Computed values

NiCuAl (P3m1, no. 156) was studied in DFT-r2SCAN, where its density of states at the Fermi level equals 0.479 states/eV per atom and its mean Fermi velocity equals 5.454 10⁵ m/s.
Within DFT-PBE, Cu2CoNi (I-4m2, no. 119) is found to have a net moment of 0.54 μB per atom.
Within DFT-PBE, ordered Hf1.5Zr1.5N2O3 (Cm, no. 8) (+3% [010] uniaxial strain) is found to have a volume of 14.4 Å³ per atom.
ordered Sn0.5Si1.5GeC (Pm, no. 6) (biaxial ε_∥ = -0.8%, (010) plane) was studied in SevenNet-0 (machine-learned potential), where its energy relative to the unstrained cell equals 1.161 meV/atom and its mean in-plane stress, positive in tension equals -1.409 GPa.
Within DFT (LDA), Co3Cu2 (Immm, no. 71) is found to have a net moment of 0.87 μB per atom.
Within GFN1-xTB (tight binding), Si6CGe5 (P3m1) (+3% biaxial strain in the (0001) plane, other dimensions held) is found to have a calculated band gap of 0.00 eV.
Within PBE+D3(BJ), LaLiOS (P4/nmm, no. 129) is found to have a lattice constant a of 3.982 Å, a lattice constant c of 8.553 Å, a density of 4.749 g/cm³ and a mean distance to the nearest neighbour of 2.383 Å.
Within DFT-PBEsol, ordered Sc0.25In0.25Al0.5N (I-4, no. 82) (+1.2% [001] uniaxial strain) is found to have a lattice constant a of 4.663 Å, a lattice constant c of 9.181 Å, a density of 4.488 g/cm³, a mean distance to the nearest neighbour of 1.959 Å, a shortest distance from N to its first shell of neighbours of 1.904 Å and a longest distance from N to its first shell of neighbours of 2.160 Å.
AsSbSeTe2 (Imm2, no. 44) was studied in r2SCAN+D3(BJ) (remark: doubtful: it includes the strain energy of another functional's geometry), where its energy of formation equals 0.07 eV per atom.
Within optB86b-vdW, PbSn2SSe2 (P-3m1, no. 164) (biaxial ε_∥ = -1.2%, (11-20) plane) is found to have an energy relative to the unstrained cell of 2.620 meV/atom and a mean in-plane stress, positive in tension of -1.255 GPa.
Within revTPSS, ordered NdAl0.5Ga0.5O3 (R-3, no. 148) (biaxial ε_∥ = +3%, (0001) plane) is found to have a largest spin moment on one atom of 2.787 μB.
Within DFT (LDA), Co3Pt2Ni3 (P-4m2, no. 115) (biaxial ε_∥ = +0.8%, (001) plane) is found to have a lattice constant a of 3.598 Å, a lattice constant c of 7.058 Å, a density of 13.50 g/cm³, a mean distance to the nearest neighbour of 2.515 Å, a shortest distance from Co to its first shell of neighbours of 2.511 Å and a longest distance from Co to its first shell of neighbours of 2.544 Å.
When unstrained Ce2BiO2 (I4/mmm) is measured, the volume is 22.35 Å³/atom (diffraction). Ce2BiO2 (I4/mmm) (-3% biaxial strain in the (100) plane) was studied in PET-OMat-S (machine-learned potential), where its volume equals 20.4 Å³ per atom.
Within PW91, ordered Cd0.4Mg0.6S0.8Te0.2 (R3m, no. 160) is found to have a calculated smallest direct gap of 0.421 eV.
disodium disilicate (Na2Si2O5) (Ccc2, no. 37) was studied in DFT-PBE, where its mean electron mass equals 0.51 electron masses.
Within DFT-PBE, WNbS4 (P-6m2) (+1% biaxial strain in the (0001) plane) is found to have a calculated band gap of 0.00 eV.
Within DFT-PBEsol, FeNi2O3 (P-3m1, no. 164) (+1.6% biaxial strain in (10-10), no Poisson relaxation) (remark: not the ground state) is found to have a density of states within about 0.2 eV of the Fermi level of 0.964 states/eV per atom, a spin polarisation near the Fermi level of -43.94 %, a largest spin moment on one atom of 3.607 μB, an energy relative to the unstrained cell of 4.496 meV/atom and a mean in-plane stress, positive in tension of 5.047 GPa.
Co2VSi (Fm-3m, no. 225) (at the lattice parameters of Co2FeSi) was studied in RPBE, where its density of states within about 0.2 eV of the Fermi level equals 0.796 states/eV per atom, its mean Fermi velocity equals 2.086 10⁵ m/s, its spin polarisation near the Fermi level equals 74.74 % and its largest spin moment on one atom equals 1.092 μB.
Within DFT-r2SCAN, CaPbHfTiO6 (Pm) (at 6 GPa) (remark: doubtful: the cells may differ in a second way, such as a distortion that only some of them made, so their differences needn't come from the stated change) is found to have a longest distance from O to its first shell of neighbours of 2.192 Å and a change in volume of -4.924 %.
Within HSEsol, Ga2BiSe4 (P4/nnc, no. 126) is found to have a calculated smallest direct gap of 2.790 eV.
cubic BaZrO3 (Pm-3m) (+2.4% biaxial strain in the (110) plane, other dimensions held) was studied in rigid-ion Morse (force field), where its energy relative to the unstrained cell equals 20.93 meV/atom and its mean in-plane stress, positive in tension equals 8.875 GPa.
Within AM05, LiTlBr2 (P4/mmm, no. 123) (remark: doubtful: it includes the strain energy of another functional's geometry) is found to have an energy of formation of -1.17 eV per atom.
Within DFT-PBE, a 2D sheet of ordered In0.5Ga0.5Se (remark: doubtful) is found to have an ionization potential of 5.84 eV.
europous carbonate (EuCO3) (R3m, no. 160) (at the lattice parameters of BaCO3) was studied in DFT-HSE06, where its largest spin moment on one atom equals 6.739 μB.
A 2D sheet of ordered Ge0.5Sn0.5S0.5Se1.5 (at the lattice parameters of TiSnSSe3) was studied in DFT-PBEsol (remark: doubtful), where its work function equals 5.47 eV.
KSnPBr2 (P-6m2, no. 187) was studied in PW91, where its lowest optical phonon at the zone centre (negative if imaginary) equals -221.8 cm⁻¹.
Within DFT-PBEsol, Ga2AlP3 (Cm, no. 8) is found to have a volume of 20.2 Å³ per atom.
A sheet of ReSSe was studied in PBEsol+SOC, where its density of states within about 0.2 eV of the Fermi level equals 0.625 states/eV per atom.
Within PBE+U, Gd9Co7In14 (Fm-3m) is found to have an energy of formation of -0.28 eV per atom.
Within PET-OMat-S (machine-learned potential), laurite (ruthenium(IV) sulfide) (biaxial ε_∥ = +1.5%, (001) plane) is found to have an energy relative to the unstrained cell of 8.845 meV/atom and a mean in-plane stress, positive in tension of 6.128 GPa.
YTaBr7Cl (P1) (+2.4% biaxial strain in the (100) plane, other dimensions held) was studied in optB88-vdW (remark: doubtful), where its hole mass (harmonic mean over directions) equals 1.800 m_e.
ordered Cd0.75Zn0.25S (Cm, no. 8) (+1.2% [100] uniaxial strain) was studied in DFT-PBEsol, where its hole mass (harmonic mean over directions) equals 0.343 m_e, its energy relative to the unstrained cell equals 0.570 meV/atom and its uniaxial stress, positive in tension equals 0.718 GPa.